{"compound": "3C-SiC", "space_group": "F-43m", "system": "+4.5% biaxial strain in the (110) plane", "method": "GFN1-xTB (tight binding)", "mean atomic volume [A^3/atom]": 12.1, "experiment": "unstrained SiC (F-43m): volume = 10.35 Å³/atom (diffraction)"}
{"compound": "rock-salt ZrC", "system": "at 12 GPa", "method": "DFT (PBE)", "mean atomic volume [A^3/atom]": 12.4, "experiment": "ZrC (Fm-3m) at ambient pressure: volume = 12.98 Å³/atom (298 K, diffraction)"}
{"compound": "cubic Li2S", "method": "DFT (PBEsol)", "mean atomic volume [A^3/atom]": 15.1, "experiment": "volume = 15.62 Å³/atom (diffraction)"}
{"compound": "LiBC", "space_group": "P63/mmc", "method": "PBE+D3", "mean atomic volume [A^3/atom]": 7.6}
{"compound": "AlCu", "space_group": "P3m1", "method": "DFT (PBE)", "mean atomic volume [A^3/atom]": 14.1, "experiment": "AlCu (C2/m): volume = 14.03 Å³/atom (diffraction)"}
{"compound": "NaCsS", "space_group": "P4/nmm", "system": "at 1.5 GPa", "method": "DFT (PBEsol)", "mean atomic volume [A^3/atom]": 27.7, "experiment": "NaCsS (P4/nmm) at ambient pressure: volume = 30.43 Å³/atom (diffraction)"}
{"compound": "CSi7", "space_group": "P3m1", "method": "PET-OMAD-S (machine-learned potential)", "mean atomic volume [A^3/atom]": 17.4}
{"compound": "CsCl-type MoTa", "method": "MACE-MPA-0 (machine-learned potential)", "mean atomic volume [A^3/atom]": 16.9}
{"compound": "half-Heusler ScNiSb", "space_group": "F-43m", "system": "+0.5% biaxial strain in the (111) plane", "method": "DFT (PBEsol)", "mean atomic volume [A^3/atom]": 18.4}
{"compound": "HgCdSe2", "space_group": "P3m1", "method": "PBE+D3(BJ)", "mean atomic volume [A^3/atom]": 29.4}
{"compound": "SiRuGe", "space_group": "P4/nmm", "method": "DFT (r2SCAN)", "mean atomic volume [A^3/atom]": 15.1}
{"compound": "1T-SnSSe", "system": "+1% biaxial strain in the (0001) plane", "method": "PBEsol+D3(BJ)", "mean atomic volume [A^3/atom]": 22.6}